Simulation summary

With r2SCAN, we obtain for EuGa2Se4O12 [P2/m, #10] a m(Eu) of 6.78 μ_B.

Calculations on PtF3 [R-3, #148] with r2SCAN yield a m(F) of 0.06 μ_B.

With r2SCAN+rVV10, we obtain for PuInPb2Br8 [P2/m, #10] a m(Pu) of 4.81 μ_B.

Calculations on Pd2Ni3V [Cmmm, #65] with r2SCAN yield a m(V) of 0.30 μ_B.

Calculations on ZnPd2Am2 [Immm, #71] with r2SCAN yield a m(Am) of 6.50 μ_B.

With r2SCAN, we obtain for MnPd6Au2 [C2/m] a m(Mn) of 4.24 μ_B and a m(Au) of 0.04 μ_B.

Calculations on Ba2Sr3Zn7 [P-62m] with r2SCAN yield a m(Ba) of 0.05 μ_B.

Calculations on Co2OF3 [Imma, #74] with r2SCAN+U yield a m(O) of 0.34 μ_B.

Calculations on Al2Ni9Co [P-1, #2] with r2SCAN yield a m(Co) of 1.77 μ_B and a m(Al) of -0.03 μ_B.

With r2SCAN, we obtain for GaRuVTa [F-43m, #216] a m(Ta) of 0.03 μ_B, a m(V) of 2.24 μ_B and a m(Ru) of 0.28 μ_B.

Calculations on InTiSnCl6 [C2] with r2SCAN+U+rVV10 yield a m(Ti) of 0.83 μ_B.

Calculations on Ag2CuHF6 [Pmn21] with r2SCAN yield a m(Ag) of -0.28 μ_B and a m(Cu) of 0.66 μ_B.

Calculations on CuLa4Se3 [P2/c, #13] with r2SCAN+rVV10 yield a m(Cu) of 0.04 μ_B.

With r2SCAN+rVV10, we obtain for GdLiCs2I6 [Fm-3m, #225] a m(Gd) of 7.00 μ_B.

Calculations on RbVF4·2H2O [C2/c, #15] with r2SCAN+U yield a m(V) of 1.52 μ_B.

With r2SCAN, we obtain for TaMn2Si [Fm-3m, #225] a m(Mn) of 0.65 μ_B, a m(Ta) of -0.18 μ_B and a m(Si) of -0.03 μ_B.

Calculations on HgBaRb2F8 [P2/m, #10] with r2SCAN yield a m(Hg) of 0.54 μ_B.

Calculations on ReFrCl6 [C2/c, #15] with r2SCAN+rVV10 yield a m(Re) of 1.21 μ_B.

With r2SCAN, we obtain for CuPd8Fe2 [C2/m, #12] a m(Fe) of 3.51 μ_B and a m(Cu) of 0.05 μ_B.

Calculations on CeK2CsI6 [R3, #146] with r2SCAN+U yield a m(Ce) of 1.03 μ_B.

Calculations on LaMnNi4 [P-6m2] with r2SCAN yield a m(La) of -0.09 μ_B and a m(Mn) of 3.57 μ_B. Measurements on LaMnNi4 (alloy, P6/mmm) find an ordered moment of 3.25 μB (for Mn, 30 K, neutron powder diffraction).

Calculations on NiPtCu [P4/nmm] with r2SCAN yield a m(Ni) of 0.88 μ_B and a m(Pt) of 0.15 μ_B.

Calculations on CeTl3Sb2Se6 [C2/m, #12] with r2SCAN+rVV10 yield a m(Ce) of 1.02 μ_B.

With r2SCAN, we obtain for FeInZrS3 [Cmcm] a m(Fe) of 2.89 μ_B.

Calculations on Ga4Co5Mn [P4/mmm, #123] with r2SCAN yield a m(Mn) of 3.30 μ_B.

With r2SCAN, we obtain for Sn3Pt4NiLa2 [P-4m2, #115] a m(Ni) of 0.23 μ_B.

Calculations on RhLaCa2Ba [P4/mmm, #123] with r2SCAN yield a m(Ba) of 0.12 μ_B and a m(Rh) of 0.07 μ_B.

With r2SCAN, we obtain for GaCuFe2 [P4/mmm, #123] a m(Fe) of 2.71 μ_B and a m(Ga) of -0.10 μ_B.

With r2SCAN, we obtain for InNiMg2Ba [P4/mmm, #123] a m(Ba) of 0.16 μ_B and a m(Ni) of 0.24 μ_B.

With r2SCAN, we obtain for PuRbF6 [R-3, #148] a m(Pu) of 2.65 μ_B.

Calculations on Na2Sr3PaS6 [C2/m] with r2SCAN+rVV10 yield a m(Pa) of 0.94 μ_B.

Calculations on Ga4Rh3Co [P4/mmm, #123] with r2SCAN yield a m(Co) of 1.10 μ_B.